* tetragonal Na$_{2}$MgSnSe$_{4}$ [I$\bar{4}$]: rMGGAC directionally averaged hole effective mass (harmonic mean) 0.764 m_e
* NaLiH4O2BrI [Pm], at 4 GPa: DFT-PBEsol ε(0) 7
* cubic Ra$_{2}$LuBiO$_{6}$ [Fm$\bar{3}$m]: DFT-PBEsol mass density 9.815 g/cm³, mean nearest-neighbour (NN) spacing 2.302 Å, a-axis lattice constant 8.576 Å, mean distance d$_{avg}$ of the 6 nearest atoms from the Lu site 2.177 Å
* cubic Sc$_{2}$NiZn [Fm$\bar{3}$m]: DFT-PBEsol C$_{44}$ 47.32 GPa, direction-averaged Drude plasma frequency 4.408 eV, ρ$_{0λ}$ averaged over transport directions 11.59 10⁻¹⁶ Ω m², Voigt-Reuss-Hill Poisson ratio ν$_{VRH}$ 0.316, longitudinal sound speed in the polycrystalline material 5.402 km s⁻¹, v$_{t}$ (polycrystal) 2.801 km s⁻¹
* orthorhombic Ba$_{2}$Tl$_{2}$O$_{5}$ [Ima2], biaxially strained by +1.2% in the (001) plane: DFT-HSE06 V/N 18 Å³ per atom; vs experiment: unstrained Ba2Tl2O5 (Pnma): volume = 18.17 Å³/atom (diffraction)
* tetragonal ZrTaTi$_{2}$Ge$_{2}$ [P4mm]: DFT-r2SCAN density of electronic states g(E) within roughly 0.2 eV on either side of the Fermi level 0.677 states/eV per atom
* tetragonal AgGa$_{4}$AlSe$_{8}$ [P$\bar{4}$2m]: DFT-HSE06 lowest optical phonon frequency at Γ (imaginary shown as negative) 42.02 cm-1
* zircon-type scandium vanadate [I4$_{1}$/amd], at p = 2 GPa: DFT-r2SCAN V/N 12 Å³ per atom; vs experiment: ScVO4 (I41/amd) at ambient pressure: volume = 11.72 Å³/atom (diffraction)
* high-pressure delta-vanadium(V) oxide, biaxially strained by +1.5% in the (010) plane: DFT-PBEsol V/N 10 Å³ per atom; vs experiment: unstrained V2O5 (Pmmn): volume = 12.91 Å³/atom (diffraction)
* rhombohedral ordered MgS$_{0.2}$Se$_{0.2}$Te$_{0.6}$ [R3m], uniaxially strained by +1.6% along [0001]: DFT-PBEsol total energy per atom referenced to zero strain 1.236 meV/atom, uniaxial stress (+ tensile, − compressive) 0.851 GPa
* PdPtSb2 [P-3m1]: SevenNet-l3i5 (machine-learned potential) enthalpy of formation -0.5 eV atom⁻¹
* tetragonal Ti$_{4}$PtLi [P4/mmm], -2.4% biaxial strain in (110), no Poisson relaxation: DFT-PBEsol lowest optical phonon frequency at Γ (imaginary shown as negative) 115.6 cm-1
* trigonal InGeSb [P3m1]: vdW-DF3-opt1 V/N 26 Å³ per atom
* tetragonal LaGa$_{3}$Al [I4mm]: DFT-r2SCAN enthalpy of formation -0.5 eV atom⁻¹
* rhombohedral Hg$_{3}$Mg$_{4}$Se$_{7}$ [R3]: DFT-PBEsol average electron effective mass 0.10 m_e
* CsYIn2Br6 [R3]: DFT-HSE06 mass density 3.622 g/cm³, mean nearest-neighbour (NN) spacing 2.975 Å, a-axis lattice constant 8.277 Å, c-axis lattice parameter 21.58 Å, mean distance d$_{avg}$ of the 6 nearest atoms from the Y site 2.813 Å
* CsAgTe [P63/mmc]: DFT-PBEsol bulk modulus 27 GPa
* cubic TaNiSi [F$\bar{4}$3m], at p = 10 GPa: DFT-HSE06 V/N 14 Å³ per atom
* orthorhombic ZnHg$_{5}$Te$_{6}$ [I222]: DFT-r2SCAN enthalpy of formation -0.2 eV atom⁻¹
* orthorhombic Ra$_{3}$SrO$_{4}$ [Cmmm]: DFT (LDA) directionally averaged hole effective mass (harmonic mean) 0.822 m_e
* orthorhombic Sr$_{2}$SiO$_{4}$ (strontium orthosilicate) [Fddd]: rigid-ion Morse (force field) (remark: without LO-TO splitting) ω$_{max}$(Γ) 885 cm-1
* tetragonal CuNiSn$_{4}$ [P4/mmm]: SevenNet-0 (machine-learned potential) (remark: without LO-TO splitting) ω$_{max}$(Γ) 134 cm-1
* orthorhombic SiTe$_{2}$ (silicon ditelluride) [Ibam], biaxially strained by -1.5% in the (001) plane: HSE06+D3(BJ) total energy per atom referenced to zero strain 1.915 meV/atom, average in-plane normal stress (+ tensile, − compressive) -0.702 GPa
* hexagonal Ba$_{2}$CuZnAl$_{2}$ [P$\bar{6}$m2]: DFT-PBEsol bulk modulus 38 GPa